Computed values

We ran DFT-LDA on CrSe2 [P-3m1] and found that its mean atomic volume is 18.3 Å^3/atom.
In the lab, unstrained O3Y2 (Ia-3) shows a volume of 14.90 Å³/atom (295 K, diffraction). When O₃Y₂ [#114] (+0.8% biaxial strain in the (110) plane) is calculated with GGA-PBEsol, the mean atomic volume is 17.7 Å^3/atom.
When CoF₄Li [#14] (-2% uniaxial strain along [010]) is calculated with GGA-PBE, the longest F–neighbour distance in the first coordination sphere is 2.035 Å and the strain averaged over the two transverse directions is 0.658 %.
When MoSe₈W₃ [#44] (-1.5% biaxial strain in the (010) plane) is calculated with PBE+D3(BJ), the direction-averaged hole mass mh (harmonic mean) is 0.968 mₑ, the strain energy is 6.774 meV atom⁻¹ and the mean in-plane stress (negative in compression) is -3.653 GPa.
We ran PET-MAD-S 1.6 (machine-learned potential) on AsBGaSb [#160] (remark: doubtful: it relaxed to a cell whose proportions differ from the given one's by over 8%) and found that its mean atomic volume is 21.2 Å^3/atom.
In the lab, NaNbO3 (Pbcm) shows a static permittivity of 209 (approximate value). We ran GGA-PBE on rhombohedral NaNbO₃ [#161] and found that its static k value is 39.8.
We ran GGA-PBE on Al₂AsP [#160] (remark: doubtful: it includes the strain energy of another functional's geometry) and found that its ΔHf is -0.55 eV per atom.
We ran PET-OMAD-S (machine-learned potential) on Cd₃Cu₃P₄ [#215] and found that its lowest zone-center optical phonon frequency (negative if imaginary) is 22.03 cm⁻¹.
Experiment gives unstrained InNTi2 (Cr2AlC type, P63/mmc) a band gap of 0 eV (a metal, no gap). When InNTi₂ [#194] (-2.25% uniaxial strain along [11-20]) is calculated with DFT-LDA, the theoretical energy band gap is 0.00 eV.
When HfZrO4 [R-3m] is calculated with r2SCAN meta-GGA, the ΔHf is -3.80 eV per atom.
When Ge₃N₈Si₂Zr [#6] is calculated with HSE06@PBE, the theoretical lowest direct bandgap is 3.483 eV.
We ran GGA-PBE on LiNaO₆Ta₂ [#155] (+4.5% uniaxial strain along [1-100], other dimensions held) (remark: doubtful) and found that its direction-averaged hole mass mh (harmonic mean) is 3.539 mₑ.
We ran GGA-PBEsol on AlMn₂Zn [#123] (+1.6% uniaxial strain along [001], other dimensions held) and found that its electronic density of states near the Fermi level (within about 0.2 eV) is 0.693 states/eV per atom, its Fermi-surface average of vF is 3.718 10⁵ m/s, its degree of spin polarisation around EF is -46.50 %, its maximum local spin moment is 2.488 Bohr magnetons, its strain energy is 1.500 meV atom⁻¹ and its stress along the uniaxial loading direction (positive for tension) is 2.843 GPa.
When O₁₀Sr₄V₃ [#12] is calculated with PBE+U, the theoretical band gap on the k-point mesh, which may exceed the true gap (0 if below 0.1 eV) is 0.22 eV.
When AlO₆Sc₂Ti [#123] is calculated with SevenNet-l3i5 (machine-learned potential), the polycrystalline shear modulus in the Voigt-Reuss-Hill approximation is 81.93 GPa, the Hill-averaged Young's modulus is 215.3 GPa, the stiffness matrix element C11 is 306.3 GPa, the stiffness matrix element C12 is 161.3 GPa, the stiffness matrix element C13 is 114.4 GPa and the stiffness matrix element C33 is 343.0 GPa.
When CsNaPb2Br6 [P4/mmm] is calculated with PET-OMat-S+D3(BJ) (machine-learned potential), the stiffness matrix element C44 is 4.28 GPa, the Poisson's ratio from the Hill-averaged bulk and shear moduli is 0.306, the longitudinal wave speed cL in a polycrystal is 2.725 km s⁻¹, the transverse acoustic velocity vT in polycrystalline form is 1.441 km s⁻¹ and the Debye characteristic temperature from elastic data is 137.6 K.
We ran r2SCAN meta-GGA on cubic CaTiO3 [Pm-3m] and found that its electron effective mass is 0.59 mₑ.
We ran GGA-PBE on TaTe₈W [#89] (-1.5% uniaxial strain along [001]) and found that its mean atomic volume is 29.8 Å^3/atom.
When Sr2ScTaO6 [C2/c] is calculated with GGA-PBEsol, the theoretical energy band gap is 3.44 eV.
When SnGe [I-4m2] (+2.4% biaxial strain in the (001) plane, other dimensions held) is calculated with GFN1-xTB (tight binding), the strain energy is 13.70 meV atom⁻¹ and the mean in-plane stress (negative in compression) is 2.964 GPa.
We ran r2SCAN meta-GGA on Co₉TaTiW [#156] (+1.2% uniaxial strain along [0001]) and found that its electronic density of states near the Fermi level (within about 0.4 eV) is 0.840 states/eV per atom, its strain energy is 2.240 meV atom⁻¹ and its stress along the uniaxial loading direction (positive for tension) is 5.503 GPa.
Measurements on CSi (R3m) find a volume of 10.36 Å³/atom (diffraction). When CSi [#187] is calculated with r2SCAN+D3(BJ), the mean atomic volume is 8.9 Å^3/atom.
We ran GGA-PBEsol on a sheet of ZrS2 (+1.5% biaxial strain in its plane) (remark: without LO-TO splitting) and found that its ω_max(Γ) is 331 cm⁻¹.
When O₄TaTi [#119] is calculated with MACE-MPA-0 (machine-learned potential), the stiffness matrix element C44 is 34.07 GPa and the Poisson's ratio from the Hill-averaged bulk and shear moduli is 0.422.
We ran GGA-PBEsol on LuAlO3 [P63/mmc] (-0.5% biaxial strain in the (10-10) plane) and found that its strain energy is 0.627 meV atom⁻¹ and its mean in-plane stress (negative in compression) is -1.520 GPa.
When unstrained TiO2 (rutile, P42/mnm) is measured, the highest zone-centre phonon is 826 cm⁻¹ (Raman-active B2g mode). We ran PET-OMAD-S (machine-learned potential) on TiO2 [P3221] (-1.6% biaxial strain in the (0001) plane) (remark: without LO-TO splitting) and found that its ω_max(Γ) is 978 cm⁻¹.
We ran HSE06@PBE on a two-dimensional structure of Bi₂S₃ and found that its ionization potential is 6.77 eV.
We ran GGA-PBEsol on Hf₃N₈Sn₃ [#166] and found that its crystallographic density Dx is 9.066 g/cm^3, its average nearest-neighbor distance is 2.114 Å, its unit-cell edge length a is 6.395 Å, its unit-cell edge length c is 15.57 Å and its mean first-shell distance at the Sn site is 2.138 Å.
When HgMn₂SeTe₂ [#156] is calculated with SevenNet-l3i5 (machine-learned potential) (remark: not the ground state; without LO-TO splitting), the ω_max(Γ) is 183 cm⁻¹.
We ran r2SCAN meta-GGA on N₂OSiZr [#9] (on the lattice of GeSiN2O) and found that its electron effective mass is 1.67 mₑ.
We ran HSE06 hybrid DFT on BInN₂ [#187] and found that its theoretical energy band gap is 0.54 eV.
When Al4HfZrC5 [R3m] (+1.6% biaxial strain in the (0001) plane) is calculated with GGA-PBE, the unit-cell edge length a is 3.394 Å, the unit-cell edge length c is 40.78 Å, the crystallographic density Dx is 5.358 g/cm^3, the average nearest-neighbor distance is 2.106 Å, the shortest Al–neighbor distance in the first coordination shell is 1.947 Å and the longest Al–neighbour distance in the first coordination sphere is 2.173 Å.